{"formula": "Si₂AlMo₂N₅", "sg": "R3m, no. 160", "xc": "r2SCAN meta-GGA", "remark": "doubtful: it includes the strain energy of another functional's geometry", "E_form [eV atom⁻¹]": -0.57}
{"formula": "scandium gallium aluminum phosphide (ScGa₃Al₂P₆)", "sg": "P3m1, no. 156", "xc": "DFT (PBE)", "E_form [eV atom⁻¹]": -0.58}
{"formula": "Pt₅CoSi₂Ge", "sg": "Amm2, no. 38", "xc": "revPBE", "remark": "doubtful: it includes the strain energy of another functional's geometry", "E_form [eV atom⁻¹]": -0.44}
{"formula": "platinum silicide", "sg": "P6₃mc, no. 186", "xc": "PW91", "E_form [eV atom⁻¹]": -0.38, "experiment": "PtSi (Pnma): formation enthalpy = -120 kJ/mol (298.15 K)"}
{"formula": "potassium yttrium nickel oxide (KYNiO₃)", "sg": "Imm2, no. 44", "xc": "DFT (PBEsol)", "E_form [eV atom⁻¹]": -2.01}
{"formula": "cobalt nickel silicide (CoNiSi₄)", "sg": "R3̄m, no. 166", "xc": "MACE-MPA-0 (machine-learned potential)", "E_form [eV atom⁻¹]": -0.44}
{"formula": "MnCoB2", "sg": "P21/m", "xc": "DFT (PBE)", "E_form [eV atom⁻¹]": -0.40}
{"formula": "magnesium fluoride", "sg": "Imma, no. 74", "case": "initial structure: C2/m", "xc": "PET-MAD-S 1.6+D3(BJ) (machine-learned potential)", "E_form [eV atom⁻¹]": -3.69, "experiment": "MgF2 (P42/mnm): formation enthalpy = -264 kcal/mol (298 K)"}
{"formula": "In₅BN₆", "sg": "R3, no. 146", "xc": "DFT (PBE)", "remark": "doubtful: it includes the strain energy of another functional's geometry", "E_form [eV atom⁻¹]": 0.10}
{"formula": "Cu₃GeO₄", "sg": "Cm, no. 8", "xc": "DFT-LDA", "remark": "doubtful: it includes the strain energy of another functional's geometry", "E_form [eV atom⁻¹]": -0.73}
{"formula": "chromium gold boride (Cr₃Au₉B₅)", "sg": "Amm2, no. 38", "xc": "DFT (PBE)", "E_form [eV atom⁻¹]": 0.43}
{"formula": "K2AuF4", "sg": "C2/m", "xc": "SevenNet-l3i5 (machine-learned potential)", "E_form [eV atom⁻¹]": -1.99}
{"formula": "BiVTe4", "sg": "P-6m2", "xc": "PBE+D3(BJ)", "E_form [eV atom⁻¹]": -0.07}
{"formula": "FeAuSi2", "sg": "Pmn21", "xc": "PET-OMat-S (machine-learned potential)", "E_form [eV atom⁻¹]": -0.08}
{"formula": "Pb2SbTaO6", "sg": "P4/mmm", "xc": "r2SCAN meta-GGA", "E_form [eV atom⁻¹]": -1.77}
{"formula": "Zr2PtCu", "sg": "P4/mmm", "xc": "DFT (PBE)", "E_form [eV atom⁻¹]": -0.55}
{"formula": "Ba₃SrO₂Br₄", "sg": "Cm, no. 8", "xc": "MACE-MPA-0 (machine-learned potential)", "E_form [eV atom⁻¹]": -2.56}
{"formula": "ordered GaAs₀.₂₅Sb₀.₇₅", "sg": "P4̄m2, no. 115", "xc": "revPBE", "remark": "doubtful: it includes the strain energy of another functional's geometry", "E_form [eV atom⁻¹]": -0.21}
{"formula": "hexagonal ε-niobium mononitride", "xc": "r2SCAN meta-GGA", "E_form [eV atom⁻¹]": -1.14, "experiment": "NbN (phase not stated): formation enthalpy = -235.9 kJ/mol (298 K)"}
{"formula": "platinum nickel vanadium silicide (Pt₃NiV₂Si₂)", "sg": "Pm, no. 6", "xc": "DFT (PBEsol)", "remark": "doubtful: it includes the strain energy of another functional's geometry", "E_form [eV atom⁻¹]": -0.51}
{"formula": "ordered WS₀.₅Te₁.₅", "sg": "P3m1, no. 156", "xc": "MACE-MPA-0 (machine-learned potential)", "remark": "doubtful: it includes the strain energy of another functional's geometry", "E_form [eV atom⁻¹]": -0.23}
{"formula": "TaTiSiGe", "sg": "Pm", "xc": "DFT (PBE)", "remark": "doubtful: it includes the strain energy of another functional's geometry", "E_form [eV atom⁻¹]": -0.44}
{"formula": "rock-salt AlSb", "sg": "Fm-3m", "xc": "DFT-LDA", "E_form [eV atom⁻¹]": 0.00, "experiment": "AlSb (cubic, F-43m): formation enthalpy = -50.2 kJ/mol (298 K)"}
{"formula": "ordered Sn₀.₅Ge₀.₅S", "sg": "P4/mmm, no. 123", "xc": "DFT (PBEsol)", "E_form [eV atom⁻¹]": -0.32}